Calculated properties

Q: What does r²SCAN, from the Fermi surface give for AuIn [Pm-3m]?
A: The average plasma frequency ω_p is 9.48 eV.

Task: estimate the r²SCAN, from the Fermi surface result for Ti₃SiN [Cmcm].
Answer: average plasma frequency ω_p 3.42 eV

Task: estimate the r²SCAN, from the Fermi surface result for B1 ZrN.
Answer: average plasma frequency ω_p 8.93 eV
Experimentally, ZrN (Fm-3m) has a plasma energy of 8.08 eV (film, Drude-Lorentz fit to a published dielectric function).

Task: estimate the r²SCAN, from the Fermi surface result for Ni₃Pd₄ [C2/m].
Answer: average plasma frequency ω_p 5.17 eV

Task: estimate the r²SCAN+rVV10, from the Fermi surface result for α-RhBi₂.
Answer: average plasma frequency ω_p 2.04 eV

Q: What does r²SCAN, from the Fermi surface give for Ni2Ge [P63/mmc]?
A: The average plasma frequency ω_p is 5.26 eV.

Task: estimate the r²SCAN, from the Fermi surface result for SrMg₅Al₂ [Immm].
Answer: average plasma frequency ω_p 4.52 eV

Task: estimate the r²SCAN, from the Fermi surface result for Y₄PdCd [F-43m].
Answer: average plasma frequency ω_p 1.44 eV

Q: What does r²SCAN, from the Fermi surface give for Y₄Zn₃Ga [Pmm2]?
A: The average plasma frequency ω_p is 3.39 eV.

Task: estimate the r²SCAN+rVV10, from the Fermi surface result for Sc4Se3S2 [C2/m].
Answer: average plasma frequency ω_p 3.29 eV

Task: estimate the r²SCAN, from the Fermi surface result for HfRu [Fd-3m].
Answer: average plasma frequency ω_p 5.99 eV

Q: What does r²SCAN, from the Fermi surface give for Sr₄RhPd [C2/c]?
A: The average plasma frequency ω_p is 2.32 eV.